According to r2SCAN, the (11-20) surface plane of Co3 Fe3 Ni1 [No. 160] (4.9 Å thick) has an E_surf of 2.43 J/m².

According to r2SCAN, a neutral B interstitial in Ba2La4Sb3O2 [I4/mmm] (33-atom cell, from the pure elements) has a formation energy E_f of 1.65 eV.

At the PBEsol level, a substitutional rhodium impurity at the cobalt site (site 2 of 3) in Co3 Fe1 Si4 Y2 [No. 115] (site fraction 1/12) shows a ΔE_sub of -0.62 eV.

At the vdW-DF2 level, a substitutional lead impurity at the silver site in Ag1 F6 Rh1 [No. 148] (site fraction 1/4) shows a density of electronic states g(E) within roughly 0.4 eV on either side of the Fermi level of 0.627 states/eV per atom, a spin polarization around the Fermi energy of -51.74 %, a total spin magnetic moment of the cell of 6.981 Bohr magnetons and a max. atomic spin moment ms of 0.839 Bohr magnetons.

At the HSE06 level, the (0001) surface of Pt2AuAg3 [P-3m1] (7.1 Å film) (remark: doubtful: it includes the strain energy of another functional's geometry) shows an E_surf of 0.92 J/m².

According to SG4, the (010) surface of CsPbAs [R3m] (10.9 Å film) has an electron affinity of 2.26 eV.

According to r²SCAN+rVV10, Sc6NiGa2 [P-62m] has a density of electronic states g(E) within roughly 0.4 eV on either side of the Fermi level of 0.787 states/eV per atom, a spin polarization around the Fermi energy of 36.24 % and a max. atomic spin moment ms of 0.377 Bohr magnetons.

According to CAM-B3LYP, Sr2SnO4 (strontium orthostannate) [No. 138] has a calculated widest gap in the density of states around EF of 7.779 eV and a calculated E_LUMO − E_HOMO of 7.779 eV. When Sr2SnO4 (Cmce) is measured, the optical gap is 4.6 eV (roughly, at an unstated temperature, by optical absorption).

At the MS0 level, Mg2 S1 Te4 Zn3 [No. 160] shows a calculated band gap of 1.65 eV.

According to r2SCAN, Cd3 Hg2 S2 Te3 [No. 8] has a lattice parameter a of 23.23 Å, a lattice parameter b of 4.466 Å, a unit-cell parameter c of 6.237 Å, a crystallographic density Dx of 6.313 g/cm³, an average nearest-neighbor distance ⟨dNN⟩ of 2.673 Å and a conventional unit-cell parameter β of 105.5 °.

At the r2SCAN level, a substitutional phosphorus impurity at the tellurium site (site 1 of 2) in Cd2 Mg2 Se1 Te3 [No. 25] (site fraction 1/12) shows a lattice parameter a of 4.471 Å, a lattice parameter b of 8.963 Å, a unit-cell parameter c of 6.372 Å, a ⟨d⟩ from the doped site to its 4 NNs of 2.501 Å and a relative change in volume per atom of -2.054 %.

At the r2SCAN level, the neutral tellurium self-interstitial in Hf4 In1 Te8 [No. 166] (simulation box of 52 atoms) shows a maximum change in position of a host atom of 0.643 Å.

At the r2SCAN level, neutral interstitial nitrogen in Cu3 Pt2 [No. 6] (copper-rich, 30 atoms/cell) shows a formation energy E_f of 2.45 eV.

According to r2SCAN, the (11-20) surface plane of Cu1 Mg1 P1 [No. 186] (3.9 Å thick) has an ionisation energy of 4.01 eV.

According to optPBE-vdW, a substitutional niobium impurity at the vanadium site (next to 8 Pd and 4 V) in Pd5 V3 [No. 65] (site fraction 1/12) (remark: doubtful: it includes the strain energy of another functional's geometry) has a ΔE_sub of -0.10 eV.

According to LDA, the (11-20) surface plane of Cu3 Ni1 [No. 187] (3.7 Å thick) has a density of electronic states g(E) within roughly 0.2 eV on either side of the Fermi level of 0.696 states/eV per atom, a spin polarization around the Fermi energy of -41.88 % and a max. atomic spin moment ms of 0.623 Bohr magnetons.

At the r2SCAN level, the (110) surface plane of As1 Ba2 [No. 225] (8.2 Å thick) shows a work function φ of 2.43 eV.

According to r2SCAN, a neutral Hf-on-Zr antisite in HfZrTa4 [F-43m] (24-atom cell) has a density of electronic states g(E) within roughly 0.4 eV on either side of the Fermi level of 1.861 states/eV per atom.

According to PET-OMAD-S (machine-learned potential), Al3 Pt1 Si2 Y3 [No. 189] has a bulk elastic modulus of 97 GPa.

According to PBEsol, a neutral Li interstitial in Cs2PaF7 [C2/c] (40-atom cell) has a maximum change in position of a host atom of 0.589 Å.

At the r2SCAN level, BeHgS2 [Pmn21] shows a me* of 0.24 m₀.

According to EAM (force field), Ni5 Pd1 [No. 187] has a mean atomic volume of 11.8 Å3/atom.

At the r²SCAN+rVV10 level, a nanosheet of Nb2 Se6 Ti1 [No. 12] (1 monolayer) shows a cleaving energy of 0.39 J/m².

According to SevenNet-0 (machine-learned potential), K1 O6 Ti3 [No. 11] has a bulk elastic modulus of 90 GPa.

At the r2SCAN level, the (110) surface plane of Bi1 Sc1 Se1 [No. 129] (5.4 Å thick) shows an E_surf of 0.43 J/m².

At the HSE06 level, a substitutional rhenium impurity at the molybdenum site in C1 Ga2 Mo2 [No. 194] (site fraction 1/16) shows a density of electronic states g(E) within roughly 0.4 eV on either side of the Fermi level of 0.285 states/eV per atom.

According to r2SCAN, Mg4 Ni1 Rh1 [No. 123] has a mean atomic volume of 16.7 Å3/atom.

At the HSE06 level, neutral interstitial nitrogen in Au1 Cu14 Zn1 [No. 38] (48-atom supercell, elemental reference states) (remark: doubtful: it includes the strain energy of another functional's geometry) shows a formation energy E_f of 2.25 eV.

According to LDA, Ge1 Pd2 Pt2 Si1 [No. 74] has a calculated band gap of 0.00 eV.

According to AM05, a substitutional zirconium impurity at the iron site (4-fold site) in magnetite (ferroferric oxide) (site fraction 1/12) has a density of electronic states g(E) within roughly 0.4 eV on either side of the Fermi level of 0.806 states/eV per atom, a spin polarization around the Fermi energy of -42.76 %, a total spin magnetic moment of the cell of 48.95 Bohr magnetons and a max. atomic spin moment ms of 3.922 Bohr magnetons.

At the MACE-MPA-0 (machine-learned potential) level, Au1 Hg2 In1 S4 [No. 31] shows a ΔEf of -0.22 eV atom⁻¹.

According to BEEF-vdW, the (100) surface of Y2ScIn2 [P4/mbm] (3.9 Å film) has a density of electronic states g(E) within roughly 0.2 eV on either side of the Fermi level of 2.057 states/eV per atom.